DFT results

Within r2SCAN+D3(BJ), VN2S6 (No. 146) ((0001) in-plane biaxial strain of +2.25%) is found to have an electronic density of states near the Fermi level (within about 0.2 eV) of 0.370 states/eV per atom, an energy relative to the unstrained structure of 8.247 meV atom⁻¹ and an avg. in-plane stress (+ = tension) of 3.351 GPa.

Ti4C2GeAl (P-6m2) was studied in BEEF-vdW, where its electronic density of states near the Fermi level (within about 0.2 eV) equals 0.401 states/eV per atom.

Y2Cu2Zn (Immm) was studied in OFR2, where its electronic density of states near the Fermi level (within about 0.2 eV) equals 0.816 states/eV per atom.

Within DFT-PBEsol, Y2PtCu (No. 225) (constrained to the Y2PtAg lattice) is found to have an electronic density of states near the Fermi level (within about 0.2 eV) of 0.657 states/eV per atom and a mean Fermi speed of 5.322 10⁵ m/s.

ZnSc2InN (No. 123) (constrained to the MgSc2InN lattice) was studied in N12, where its electronic density of states near the Fermi level (within about 0.2 eV) equals 0.370 states/eV per atom.

MgMoRuIr (F-43m) was studied in TPSS, where its electronic density of states near the Fermi level (within about 0.2 eV) equals 1.261 states/eV per atom and its mean Fermi speed equals 2.071 10⁵ m/s.

Mn2AlB2 MAB phase (Cmmm) (+2% uniaxial strain along [100]) was studied in DFT (LDA), where its electronic density of states near the Fermi level (within about 0.2 eV) equals 0.658 states/eV per atom, its degree of spin polarisation around EF equals 19.33 % and its largest single-site spin moment (m_max) equals 0.295 μB. In the lab, unstrained Mn2AlB2 (Cmmm) shows an ordered moment of 0.71 μB (for Mn, 1.6 K, neutron powder diffraction).

Within r2SCAN+rVV10, PtPd2 (No. 63) is found to have an electronic density of states near the Fermi level (within about 0.2 eV) of 1.805 states/eV per atom.

TiNb2TaC4 (No. 47) was studied in DFT (r2SCAN), where its electronic density of states near the Fermi level (within about 0.2 eV) equals 0.336 states/eV per atom.

Within HSE06+D3(BJ), V2ZrS5Te (P3m1) (on the lattice of V2MoS5Te) is found to have an electronic density of states near the Fermi level (within about 0.2 eV) of 0.183 states/eV per atom, a degree of spin polarisation around EF of 4.78 % and a largest single-site spin moment (m_max) of 1.117 μB.

BaCu2As2 (No. 123) (constrained to the BaPd2As2 lattice) was studied in DFT (r2SCAN), where its electronic density of states near the Fermi level (within about 0.2 eV) equals 0.345 states/eV per atom, its Drude ħω_p (rms average over x, y and z) equals 4.725 eV, its free-carrier plasma energy in the ab plane equals 4.035 eV, its ħω_p,c equals 5.866 eV, its bulk resistivity × MFP, directional mean equals 17.41 10⁻¹⁶ Ω m² and its in-plane ρλ product equals 20.36 10⁻¹⁶ Ω m².

Within DFT-PBEsol, As3BN4 (No. 215) (constrained to the In3BN4 lattice) is found to have an electronic density of states near the Fermi level (within about 0.2 eV) of 0.573 states/eV per atom.

Ti2HfVGe2 (No. 115) was studied in DFT (LDA), where its electronic density of states near the Fermi level (within about 0.2 eV) equals 0.831 states/eV per atom.

TiPt5P (No. 123) ([110]–[001] shear strain: +2.25%) was studied in r2SCAN+rVV10, where its electronic density of states near the Fermi level (within about 0.2 eV) equals 0.561 states/eV per atom, its energy relative to the unstrained structure equals 1.497 meV atom⁻¹ and its τ_shear equals 1.413 GPa.

CaCo2SiGe (No. 107) was studied in vdW-DF-cx, where its electronic density of states near the Fermi level (within about 0.2 eV) equals 0.435 states/eV per atom.

Within DFT-PBEsol, Zr6Zn2P (No. 189) is found to have an electronic density of states near the Fermi level (within about 0.2 eV) of 1.261 states/eV per atom, a VRH shear modulus G of 42.44 GPa, a Young's modulus (Voigt–Reuss–Hill average) of 113.8 GPa, an elastic stiffness coefficient c11 of 174.9 GPa, an elastic stiffness coefficient c12 of 87.85 GPa and an elastic stiffness coefficient c13 of 92.06 GPa.